Computed values

CaMgTi2O6 (C2/c, monoclinic) by r²SCAN → volume per atom 12.5 Å³/atom
TlCuNpTe3 (Cmcm, orthorhombic) by r²SCAN+rVV10 → volume per atom 30.5 Å³/atom
Ca2LaS3 (P-3m1, trigonal) by r²SCAN → volume per atom 23.9 Å³/atom
KCuPuBr6 (C2/c, monoclinic) by r²SCAN+U+rVV10 → volume per atom 32.8 Å³/atom
La2Cu2In (Cmmm) by r²SCAN → volume per atom 24.4 Å³/atom [observed: La2Cu2In (P4/mbm): volume 24.39 Å³/atom (diffraction)]
CoSO4 (F-43m, cubic) by r²SCAN+U → volume per atom 20.2 Å³/atom [observed: CoSO4 (Pnma): volume 11.45 Å³/atom (diffraction)]
Cs2PuSe2Cl2 (I4/mmm, tetragonal) by r²SCAN+rVV10 → volume per atom 37.4 Å³/atom
ScHf2Co3 (P4/mmm) by r²SCAN → volume per atom 15.8 Å³/atom
AcCo2PaO6 (R-3, rhombohedral) by r²SCAN+U → volume per atom 15.5 Å³/atom
Ca6FeN5 (P63/mcm) by r²SCAN → volume per atom 17.0 Å³/atom
SrAg2Al2 (I4/mmm, tetragonal) by r²SCAN → volume per atom 22.1 Å³/atom
ScHfNi2Al4 (Amm2) by r²SCAN → volume per atom 15.5 Å³/atom
Zr2CoNi6 (C2/m, monoclinic) by r²SCAN → volume per atom 12.7 Å³/atom
Y2Ni4InGe3 (P-4m2, tetragonal) by r²SCAN → volume per atom 16.5 Å³/atom
LiCdSbF6 (P312) by r²SCAN → volume per atom 13.7 Å³/atom
Sr4Ta2O9 (P-3c1) by r²SCAN → volume per atom 15.3 Å³/atom
La6Bi3AsTe2 (C2/m, monoclinic) by r²SCAN+rVV10 → volume per atom 34.3 Å³/atom
Mg3AuBi (P21/m, monoclinic) by r²SCAN → volume per atom 23.4 Å³/atom
Pt4CuZn8 (Pmm2, orthorhombic) by r²SCAN → volume per atom 14.4 Å³/atom
C8H10N2OS (P-1, triclinic) by r²SCAN+rVV10 → volume per atom 9.5 Å³/atom [observed: volume 9.93 Å³/atom (100 K, diffraction)]
La3IrGa3Sn2 (P-62m, hexagonal) by r²SCAN → volume per atom 24.8 Å³/atom
BaCaLa (P4/nmm, tetragonal) by r²SCAN → volume per atom 48.6 Å³/atom
AuSn4Te5 (I4/mmm, tetragonal) by r²SCAN+rVV10 → volume per atom 29.6 Å³/atom
Rb2AgNbO4 (I-4, tetragonal) by r²SCAN → volume per atom 19.5 Å³/atom
Pd3Si (C2/m, monoclinic) by r²SCAN → volume per atom 14.4 Å³/atom
MgNiIr2 (Cm, monoclinic) by r²SCAN → volume per atom 13.8 Å³/atom
InGa2NpCl6 (R3, rhombohedral) by r²SCAN+rVV10 → volume per atom 28.9 Å³/atom
Fr3AgF4 (Immm, orthorhombic) by r²SCAN → volume per atom 25.9 Å³/atom
KNp(SO4)2 (P-1, triclinic) by r²SCAN+U → volume per atom 13.3 Å³/atom [observed: volume 13.09 Å³/atom (100 K, diffraction)]
K3Y2PaS6 (C2/m, monoclinic) by r²SCAN+rVV10 → volume per atom 25.6 Å³/atom
Mg4CuGa5 (I4, tetragonal) by r²SCAN → volume per atom 19.2 Å³/atom
NiZr2S4 (Fd-3m, cubic) by r²SCAN → volume per atom 19.4 Å³/atom